| formula | symmetry | system | method | result | measured |
|---|---|---|---|---|---|
| Pb2ZrTiO6 | Amm2 | - | PBE | lattice constant a 4.014 Å; b 8.007 Å; c-axis lattice parameter 8.983 Å; volumetric mass density 7.471 g/cm³; mean NN distance 2.034 Å; shortest interatomic distance 1.747 Å | - |
| SrNi$_2$Ge$_2$ | I4/mmm, #139 | - | PBE | lattice constant a 4.194 Å; c-axis lattice parameter 10.33 Å; volumetric mass density 6.405 g/cm³; mean NN distance 2.566 Å; shortest interatomic distance 2.382 Å | a = 4.16, c = 10.187 Å (ThCr2Si2-type body-centered tetragonal, X-ray powder diffraction) |
| ordered GeS$_{0.25}$Te$_{0.75}$ | Cm, #8 | - | r2SCAN | lattice constant a 11.98 Å; b 8.111 Å; c-axis lattice parameter 4.413 Å; lattice parameter β (conventional cell) 95.17 ° | - |
| Ti$_3$VAl$_2$C$_2$ | P3m1, #156 | substitutional N impurity at the C site (next to 3 Ti and 3 V), 12.5% N doping | r2SCAN | lattice constant a 3.000 Å; c-axis lattice parameter 13.58 Å; ⟨d$_{NN}$⟩ (dopant site, 6-fold coordination) 2.062 Å; lattice volume change on a per-atom basis -0.581 % | - |
| SnPtS$_2$Se$_2$ | P3m1, #156 | - | PBE+D3(BJ) | lattice constant a 3.703 Å; c-axis lattice parameter 11.10 Å | - |
| ZrTaSi$_4$ | Pm, #6 | - | PBE | lattice constant a 3.639 Å; b 3.638 Å; c-axis lattice parameter 7.441 Å; volumetric mass density 6.685 g/cm³; mean NN distance 2.556 Å; average nearest-neighbor distance around Ta (CN = 10) 2.729 Å | - |
| VSe$_2$ | - | isolated sheet | PBE | lattice constant a 3.346 Å; vertical distance between the top and bottom atoms 3.152 Å | - |
| InGaS2 | P-6m2 | - | r2SCAN+D3(BJ) | lattice constant a 3.718 Å; c-axis lattice parameter 15.96 Å | - |
| Sr2HfZrO6 | I4/m | - | PBE | lattice constant a 5.799 Å; c-axis lattice parameter 8.373 Å | - |
| CdZn5O6 | P3m1 | P substituting for O (site 4 of 6), 16.7% P | PBE | lattice constant a 3.352 Å; c-axis lattice parameter 17.39 Å; ⟨d$_{NN}$⟩ (dopant site, 4-fold coordination) 2.359 Å; lattice volume change on a per-atom basis 8.408 % | - |
| AuBe5-type ZrNi$_5$ | - | substitutional Au impurity at the Ni site (16-fold site), site fraction 1/20 | PBEsol | lattice constant a 6.641 Å; ⟨d$_{NN}$⟩ (dopant site, 16-fold coordination) 2.814 Å; lattice volume change on a per-atom basis 1.605 % | - |
| Fe$_3$Co$_2$Pt | P4/mmm, #123 | - | PBEsol | lattice constant a 3.768 Å; c-axis lattice parameter 9.970 Å | - |
| LaAgPbSb | P4/nmm, #129 | substitutional Zn impurity at the Ag site, site fraction 1/8 | PBE | lattice constant a 4.657 Å; c-axis lattice parameter 10.13 Å; ⟨d$_{NN}$⟩ (dopant site, 12-fold coordination) 3.233 Å; lattice volume change on a per-atom basis -0.293 % | - |
| A15 Mo$_3$Ga | - | - | PBE | lattice constant a 4.959 Å | a = 4.944 Å (A15) |
| Ba$_3$ZrSn$_2$O$_9$ | P4/mmm, #123 | substitutional Sr impurity at the Ba site (site 1 of 2), site fraction 1/6 | PBEsol | lattice constant a 4.152 Å; c-axis lattice parameter 12.38 Å; ⟨d$_{NN}$⟩ (dopant site, 12-fold coordination) 2.906 Å; lattice volume change on a per-atom basis -0.753 % | - |
| ordered In$_{0.75}$Ga$_{0.25}$Te$_{0.5}$Se$_{0.5}$ | P3m1, #156 | - | PBE+D3(BJ) | lattice constant a 4.104 Å; c-axis lattice parameter 16.89 Å | - |
| chalcopyrite CuAlS$_2$ | - | - | PBE | lattice constant a 5.334 Å; c-axis lattice parameter 10.55 Å | a = 5.32, c = 10.43 Å (chalcopyrite, 298 K) |
| CdCl$_2$ | C2/m, #12 | substitutional Al impurity at the Cd site, site fraction 1/12 | PBE+D3(BJ) | lattice constant a 6.679 Å; b 3.865 Å; c-axis lattice parameter 6.233 Å; ⟨d$_{NN}$⟩ (dopant site, 6-fold coordination) 2.357 Å; lattice volume change on a per-atom basis 0.069 % | - |
| CoAl6 | C2/m | - | PBE | lattice constant a 11.96 Å; b 2.788 Å; c-axis lattice parameter 6.661 Å; volumetric mass density 3.472 g/cm³; mean NN distance 2.615 Å; lattice parameter β (conventional cell) 108.0 ° | - |
| HfGeO4 | I-4m2 | - | PBEsol | lattice constant a 3.811 Å; c-axis lattice parameter 10.11 Å; volumetric mass density 7.125 g/cm³; mean NN distance 1.928 Å; shortest interatomic distance 1.891 Å | - |
| InCu7O4 | P2/m | - | PBEsol | lattice constant a 4.292 Å; b 5.762 Å; c-axis lattice parameter 6.830 Å | - |
| KNaSiAs$_2$ | C2, #5 | - | PBE | lattice constant a 9.306 Å; b 12.89 Å; c-axis lattice parameter 6.403 Å; volumetric mass density 2.856 g/cm³; mean NN distance 2.746 Å; average nearest-neighbor distance around Si (CN = 4) 2.401 Å | - |
| CrSBr | Pmmn, #59 | - | rev-vdW-DF2 | lattice constant a 3.522 Å; b 4.708 Å; c-axis lattice parameter 7.978 Å; volumetric mass density 4.117 g/cm³; mean NN distance 2.422 Å; average interlayer spacing 7.978 Å | a = 3.5, b = 4.78 Å (FeOCl-type layered, powder, X-ray pair distribution function refinement, on the paper's own axes), density = 4.099 g/cm³ (single crystal, 294 K, X-ray density, single-crystal X-ray diffraction) |
| WReO$_6$ | P4/mmm, #123 | substitutional Nb impurity at the W site, site fraction 1/4 | PBEsol | lattice constant a 5.373 Å; c-axis lattice parameter 3.796 Å; ⟨d$_{NN}$⟩ (dopant site, 6-fold coordination) 1.948 Å; lattice volume change on a per-atom basis 0.873 % | - |
| In$_2$Ga$_4$As$_5$Sb | Cm, #8 | substitutional Mg impurity at the In site (next to 4 As), 16.7% Mg doping | PBEsol | lattice constant a 15.45 Å; b 4.047 Å; c-axis lattice parameter 10.04 Å; ⟨d$_{NN}$⟩ (dopant site, 4-fold coordination) 2.572 Å; lattice volume change on a per-atom basis -0.915 % | - |
| As$_2$PN$_5$ | Cm, #8 | - | r2SCAN | lattice constant a 14.26 Å; b 2.751 Å; c-axis lattice parameter 4.565 Å; lattice parameter β (conventional cell) 108.4 ° | - |
| ordered Ba$_{0.5}$Sr$_{0.5}$TiO$_3$ | R3m, #160 | - | PBEsol | lattice constant a 5.570 Å; c-axis lattice parameter 13.68 Å | - |
| LaNiBN | P4/nmm, #129 | substitutional Zn impurity at the Ni site, site fraction 1/8 | LDA | lattice constant a 3.686 Å; c-axis lattice parameter 7.370 Å; ⟨d$_{NN}$⟩ (dopant site, 4-fold coordination) 2.170 Å; lattice volume change on a per-atom basis 1.142 % | - |
| ordered In$_{0.75}$Ga$_{0.25}$Se | Pm, #6 | - | PBE+D3(BJ) | lattice constant a 6.870 Å; b 3.960 Å; c-axis lattice parameter 8.517 Å; volumetric mass density 5.437 g/cm³; mean NN distance 2.587 Å; lattice parameter β (conventional cell) 105.8 ° | - |
| ScVS2Se2 | P3m1, no. 156 | As_S defect (next to 3 V), 1/8 substitution | PBE+D3(BJ) | lattice constant a 3.373 Å; c-axis lattice parameter 12.27 Å; ⟨d$_{NN}$⟩ (dopant site, 3-fold coordination) 2.495 Å; lattice volume change on a per-atom basis 0.910 % | - |
| YScInN$_3$ | P3m1, #156 | substitutional La impurity at the Y site (site 1 of 2), site fraction 1/6 | PBEsol | lattice constant a 3.340 Å; c-axis lattice parameter 15.94 Å; ⟨d$_{NN}$⟩ (dopant site, 6-fold coordination) 2.448 Å; lattice volume change on a per-atom basis 1.512 % | - |
| Ag$_6$ZnIn | P4/mmm, #123 | - | PBE | lattice constant a 4.174 Å; c-axis lattice parameter 8.283 Å | - |